Computed values

Calculations on Cu1 La1 Pd1 Y1 (space group Amm2) with r²SCAN yield a heat of formation of -0.53 eV per atom.

With r2SCAN+D3(BJ), we obtain for Ag2 Au2 Ba1 Ca1 (space group P$\bar{3}$m1) (8 GPa) an average DOS within approximately ±0.2 eV of the Fermi level of 0.298 states/eV per atom.

With PET-OMat-S (machine-learned potential), we obtain for Ba2 Ga3 In1 (space group Cm) a Hill-averaged shear modulus G$_H$ of 23.87 GPa, a VRH Young's modulus of 57.69 GPa, a VRH Poisson's ratio of 0.208, a v$_L$ (polycrystal) of 3.339 km/s, a polycrystalline transverse sound velocity of 2.026 km/s and a Debye temperature from elastic constants of 218.2 K.

Calculations on O4 S1 Te1 (space group Ima2) with r²SCAN yield an electron band mass of 0.65 m_0.

With r²SCAN, we obtain for Hg2 Pb2 Se3 Te1 (space group P3m1) a heat of formation of -0.30 eV per atom.

Calculations on InGeSbS (space group P3m1) with mBEEF yield a directional harmonic mean hole mass ⟨1/m$_h$*⟩⁻¹ of 0.296 m_0.

Calculations on Ba1 S3 Sr2 (space group Immm) with DFT-LDA yield a lowest Γ-point phonon frequency excluding acoustic modes (imaginary reported as negative) of 89.68 cm^-1.

With GGA-PBEsol, we obtain for Al1 Ga1 O2 (space group R$\bar{3}$m) (-1.2% [1$\bar{1}$00] uniaxial strain) an average DOS within approximately ±0.2 eV of the Fermi level of 0.021 states/eV per atom, an elastic strain energy of 1.454 meV atom⁻¹ and an axial stress under uniaxial loading (tensile positive) of -3.788 GPa.

With PET-MAD-S 1.6 (machine-learned potential), we obtain for Sc3Al2AgSe8 (space group R3m) a polycrystalline transverse sound velocity of 2.197 km/s and a Debye temperature from elastic constants of 255.4 K.

Calculations on Al2Si2O7 (space group C2/m) with sX-LDA yield a calculated energy band gap of 7.02 eV.

With vdW-DF3-opt2, we obtain for K2NaAuO (space group P4/mmm) (remark: doubtful) a lowest Γ-point phonon frequency excluding acoustic modes (imaginary reported as negative) of -31.39 cm^-1.

Calculations on Al4 Ga1 N5 (space group Immm) with r²SCAN yield a calculated energy band gap of 3.81 eV.

Calculations on Ag1 Rh2 Y3 (space group P4/mmm) (biaxially strained by +0.75% in the (001) plane) with WC (remark: doubtful) yield an average DOS within approximately ±0.2 eV of the Fermi level of 0.721 states/eV per atom and an elastic strain energy of 0.515 meV atom⁻¹.

With r²SCAN, we obtain for cubic zirconium trialuminide (3 GPa) a lattice constant a of 4.050 Å, a density of 4.303 g/cm³, a mean nearest-neighbour (NN) spacing of 2.864 Å, a shortest Zr–X distance (X in the first shell) of 2.864 Å, a largest Zr–ligand distance in the first coordination shell of 2.864 Å and a ΔV/V$_0$ of -2.532 %. Experimentally, ZrAl3 (tetragonal, I4/mmm) at ambient pressure has a density of 4.1 g/cm³. Experimentally, ZrAl3 (Pm-3m) at ambient pressure has a = 4.08 Å.

With DFT-LDA, we obtain for La2 S2 Te1 (space group Immm) a calculated energy band gap of 1.89 eV.

With HSE, we obtain for Ca1 Cs1 F4 Tl1 (space group I4mm) (remark: without LO-TO splitting) an ω$_{max}$(Γ) of 388 cm^-1.

With PET-OMat-S (machine-learned potential), we obtain for Ca6 S6 Se2 Sn1 (space group Fm$\bar{3}$m) (remark: without LO-TO splitting) an ω$_{max}$(Γ) of 285 cm^-1.

Calculations on Co1 Ir3 Sb4 Te4 (space group R3) (biaxially strained by +2.4% in the (0001) plane) with SCAN+rVV10 yield an atomic volume of 21.8 Å3/atom.

Calculations on Cl4 Ga3 O4 Tl1 (space group Fmm2) with SCAN+rVV10 yield a heat of formation of -1.50 eV per atom.

With GGA-PBEsol, we obtain for S5 Se3 Sn3 Ti1 (space group R3m) an atomic volume of 23.4 Å3/atom.

With SCAN+rVV10, we obtain for Ge2 Si5 Sn1 (space group R3m) (remark: doubtful: it includes the strain energy of another functional's geometry) a heat of formation of 0.10 eV per atom.

Calculations on wolframite-type scandium orthoniobate (space group P2/c) (ε$_{biax}$ = +3% in the (001) plane, all other strains zero) with r²SCAN yield a lowest Γ-point phonon frequency excluding acoustic modes (imaginary reported as negative) of 114.9 cm^-1, a relative permittivity ε$_r$ (electronic contribution, averaged over directions) of 4.950 and a direction-averaged n(0) of 2.225.

With DFT-LDA, we obtain for Al1 In1 Sn2 (space group P4/mmm) (remark: doubtful) an average Fermi velocity of 10.83 10⁵ m/s.

Calculations on In6 Sc1 Y1 (space group P4/mmm) with r²SCAN yield a phonon-induced electrical resistivity parallel to the basal plane at 300 K of 20.38 micro-ohm cm, a phonon contribution to the c-axis resistivity at 300 K of 20.16 micro-ohm cm, an electron-phonon mass enhancement parameter λ of 0.526 and a conduction-electron mean free path at 300 K of 6.168 nm.

With rVV10, we obtain for WNbS2Se2 (space group P-6m2) (on the lattice of WVS2Se2) an average DOS within approximately ±0.2 eV of the Fermi level of 0.537 states/eV per atom.

Calculations on Hf4IrAu (space group P4/mmm) with HSEsol yield a calculated energy band gap of 0.00 eV.

With rVV10, we obtain for Cl4 Co4 O1 S3 (space group P3m1) (fixed Ir$_4$S$_3$OCl$_4$ cell) a mean nearest-neighbour (NN) spacing of 2.230 Å and an average first-shell bond length around the Co site of 2.308 Å.

With PBEsol+DMFT, we obtain for Ca1 Fe2 Si2 (space group I4/mmm) (-2% [100] uniaxial strain) a highest long-lived on-site d-electron moment in the paramagnetic (PM) phase of 1.159 Bohr magnetons, a maximum instantaneous local moment of a d shell of 2.014 Bohr magnetons and a quasi-particle mass in units of the bare band mass of 2.577.

With PET-MAD-S 1.6 (machine-learned potential), we obtain for P1 Sb1 Sn1 Sr2 (space group P2$_1$/m) (remark: without LO-TO splitting) an ω$_{max}$(Γ) of 291 cm^-1.

Calculations on Cu1 Nb1 O3 (space group R$\bar{3}$) with WC yield a calculated smallest valence-to-conduction band gap at the same k-point of 1.388 eV. Experimentally, Cu1 Nb1 O3 (C2/m) has a smallest direct gap of 2.09 eV (powder, diffuse reflectance).

With HSE, we obtain for Ba1 Ce2 Se3 (space group P$\bar{3}$m1) a calculated energy band gap of 0.00 eV.

Calculations on Be2 Zr1 (space group P6/mmm) with LAK yield an average DOS within approximately ±0.2 eV of the Fermi level of 0.544 states/eV per atom and an average Fermi velocity of 4.996 10⁵ m/s.